Task: estimate the PBEsol result for a slab model of the (110) surface of silica (SiO₂) (approximately 9 Å thick).
Answer: unit-cell edge length a 2.693 Å, unit cell dimension b 5.953 Å, average nearest-neighbour interatomic distance 1.739 Å and vertical distance between the top and bottom atoms 8.255 Å

Task: estimate the PBEsol result for gold(III) oxide (Au₂O₃) [Fdd2, No. 43].
Answer: unit-cell edge length a 10.47 Å, unit cell dimension b 12.82 Å and unit cell dimension c 3.920 Å
Experimentally, it has a = 10.52, b = 12.827, c = 3.838 Å (diffraction, on the paper's own axes).

Q: What does PBE give for intermetallic LaAu₂ [Imma, No. 74]?
A: The unit-cell edge length a is 4.727 Å, the unit cell dimension b is 7.399 Å and the unit cell dimension c is 8.402 Å.

Q: What does r2SCAN give for Sc_Ti in tetragonal perovskite lead titanate (Sc doping level: 25%)?
A: The unit-cell edge length a is 3.881 Å, the unit cell dimension c is 4.442 Å, the ⟨d_NN⟩ (dopant site, 5-fold coordination) is 2.058 Å and the relative change in volume per atom is 2.519 %.

Q: What does PBE give for Si₂CGe [P3m1, No. 156]?
A: The unit-cell edge length a is 3.531 Å, the unit cell dimension c is 5.964 Å, the ρ is 3.631 g cm⁻³, the average nearest-neighbour interatomic distance is 2.059 Å and the closest atom–atom distance is 1.919 Å.

Task: estimate the PBEsol result for Nb substituting for Ti in Ti2SiGe [Cmmm] (6.25% Nb).
Answer: unit-cell edge length a 3.632 Å, unit cell dimension b 4.369 Å, unit cell dimension c 7.531 Å, ⟨d_NN⟩ (dopant site, 12-fold coordination) 2.799 Å and relative change in volume per atom 0.594 %

Task: estimate the PBEsol result for Ga substituting for Si in HfSiC2 [Cmc21] (under +1.5% of biaxial strain in the (10-10) plane (on the ordered crystal's own axes), 1 in 8).
Answer: unit-cell edge length a 3.396 Å, unit cell dimension b 5.756 Å, unit cell dimension c 10.87 Å, ⟨d_NN⟩ (dopant site, 4-fold coordination) 2.095 Å and relative change in volume per atom 0.546 %

Q: What does PBE+D3(BJ) give for gallium(II) sulfide (GaS) [R3̄m, No. 166]?
A: The unit-cell edge length a is 3.597 Å, the unit cell dimension c is 23.03 Å, the ρ is 3.930 g cm⁻³, the average nearest-neighbour interatomic distance is 2.343 Å and the average interlayer spacing is 7.677 Å.
Experimentally, GaS (R-3m) has a = 3.605, c = 23.45 Å (3-layer polytype, powder X-ray diffraction). Experimentally, GaS (hexagonal (lamellar), P63/mmc) has a density of 3.86 g/cm³.